LDA predicts that In2PSb (space group R3m, No. 160) has a formation enthalpy of -0.1 eV atom⁻¹. HSE06 predicts that Li2InAlSe2S2 (space group C2, No. 5) (remark: doubtful: it includes the strain energy of another functional's geometry) has a mixing energy relative to Li2InAlSe4 and Li2InAlS4 in the I-4 structure of 4.843 meV/atom. HSE06 gives BaPt3P (space group P4mm, No. 99) (remark: doubtful: it relaxed to a cell whose proportions differ from the given one's by over 8%; without LO-TO splitting) a top zone-centre optical mode of 351 1/cm. PBEsol predicts that Ta2CrFe (space group P4/mmm, No. 123) has a net spin moment of 0.1 μB per atom. r²SCAN+rVV10 gives CaZnAsF (space group P4/nmm, No. 129) (remark: doubtful) a mh* (harmonic average over directions) of 0.391 m_0. PET-OMat-S (machine-learned potential) predicts that Zr2Nb2SnGe (space group Cmcm) has a Hill-averaged shear modulus GH of 51.64 GPa, a VRH Young's modulus of 136.9 GPa, a maximum zone-centre phonon frequency ω_max of the modelled cell of 260.3 1/cm, a VRH Poisson's ratio of 0.326, a longitudinal wave velocity of the polycrystalline aggregate of 5.101 km s⁻¹ and a polycrystalline shear wave velocity of 2.595 km s⁻¹. r2SCAN gives Rb3SeO4H (space group P-43m, No. 215) (lattice fixed to that of Cs3SeO4H) a static εr of 10. Measurements on CdSnO3 (perovskite type, Pnma) find a density of 7.615 g/cm³ (X-ray cell volume). r2SCAN gives CdSnO3 (space group R3c, No. 161) a density of 7.481 g/cc, an average nearest-neighbour interatomic distance of 2.081 angstrom, a lattice constant a of 5.531 angstrom, a lattice parameter c of 14.03 angstrom and a Cd–neighbour distance averaged over the 3 closest atoms of 2.210 angstrom. rigid-ion Morse (force field) predicts that Ca3SiO5 (space group P-43m) has a minimum optical phonon frequency ω_min at the Γ point (imaginary modes negative) of 129.0 1/cm. TM gives BaRhNiGa2 (space group I-4m2, No. 119) a DOS within ~0.2 eV of EF of 0.403 states/eV per atom. PBEsol gives Cd5S4Te (space group P3m1, No. 156) (remark: without LO-TO splitting) a top zone-centre optical mode of 291 1/cm. HSE06 predicts that RbScGeCl6 (space group P312, No. 149) has a lattice constant a of 6.782 angstrom, a density of 2.387 g/cc, an average nearest-neighbour interatomic distance of 2.611 angstrom, a shortest Ge–neighbor distance in the first coordination shell of 2.670 angstrom and a d_max from Ge to its first coordination shell of 2.670 angstrom. PBEsol gives CuBiW2O8 (space group P1) a d_max from Cu to its first coordination shell of 1.826 angstrom. OFR2 predicts that V2FeW (space group P4/mmm, No. 123) has a theoretical E_gap of 0.0 eV. LDA gives Au6Cu (space group P4/mmm) a formation enthalpy of 0.1 eV atom⁻¹. HSEsol+SOC predicts that Zn2Cd2STe3 (space group C2) has a mh* (harmonic average over directions) of 0.223 m_0 and a mixing energy relative to Zn4STe3 and Cd4STe3 in the I-42m structure of 2.933 meV/atom. PBEsol predicts that PbSi3CGe3 (space group R3m, No. 160) has a minimum optical phonon frequency ω_min at the Γ point (imaginary modes negative) of 48.50 1/cm. HSE06 gives NiAs-type TiS (sheared by +3% between the [11-20] and [1-100] axes) a DOS within ~0.2 eV of EF of 0.309 states/eV per atom, a mean Fermi velocity ⟨vF⟩ of 3.444 10⁵ m/s, a strain energy per atom of 1.263 meV/atom and a τ of 1.463 GPa. PET-OMat-S (machine-learned potential) predicts that Ge2SSe3 (space group C2) has a minimum optical phonon frequency ω_min at the Γ point (imaginary modes negative) of 45.30 1/cm, an average lattice thermal conductivity at 300 K of 2.594 W/mK and an average κL at 300 K (isotopically pure) of 2.651 W/mK. In the lab, unstrained Ba3Lu4O9 (R3) shows a band gap of 5.64 eV (powder, diffuse reflectance). PBEsol predicts that Ba3Lu4O9 (space group R3, No. 146) (under biaxial strain of +2.4% in the (10-10) plane) has a theoretical lowest direct band-gap energy E_dir of 3.330 eV. PBEsol gives Ca2Sn3O8 (space group C2/m) an average electronic part of the relative permittivity of 3.758 and a direction-averaged n(0) of 1.938. PBEsol predicts that SrCu2GeP (space group I4mm) has a bulk resistivity at room temperature of 15 micro-ohm cm. MS1 gives Rb2TiBr2Cl4 (space group I4/mmm, No. 139) (remark: doubtful) an electron effective mass m* of 2.91 m_0. TM predicts that Cd2BiSbO6 (space group R-3) has a theoretical E_gap of 1.8 eV.